First-principles data

Heusler Fe2MnSi; PBEsol; average volume per atom 10.6 Å³/atom; vs experiment: volume 10.92 Å³/atom (diffraction)
Si3CGe2 (space group Imm2); PBEsol; average volume per atom 17.0 Å³/atom
GeC3 (space group P-4m2); GFN1-xTB (tight binding); average volume per atom 8.6 Å³/atom
CSi5 (space group P3m1); GFN1-xTB (tight binding); average volume per atom 18.3 Å³/atom
Al2GaPAs2 (space group P3m1); PBEsol; average volume per atom 22.0 Å³/atom
WMo3SeSTe6 (space group Pm); rev-vdW-DF2; average volume per atom 23.9 Å³/atom
PdIrGe (space group P4/nmm); SevenNet-l3i5 (machine-learned potential); average volume per atom 16.2 Å³/atom
ZnMg3O4 (space group R-3m); PBE; average volume per atom 9.7 Å³/atom
AlGa4As4Sb (space group Cm); PBEsol; average volume per atom 23.8 Å³/atom
NiCoSi2 (space group Pmc21); PBEsol; average volume per atom 11.6 Å³/atom
ZnMgO2 (space group P3m1); PBE; average volume per atom 12.3 Å³/atom
Sc2YN3 (space group Immm); r2SCAN; average volume per atom 12.5 Å³/atom
GaAl3P4 (space group P63mc); PBE; average volume per atom 20.9 Å³/atom
GaInSSe (space group Cm); rev-vdW-DF2; average volume per atom 25.8 Å³/atom
InAlLi2Te4 (space group I-4); r2SCAN; average volume per atom 31.8 Å³/atom
Ba4SeS3 (space group Pm-3m); PBE; average volume per atom 34.1 Å³/atom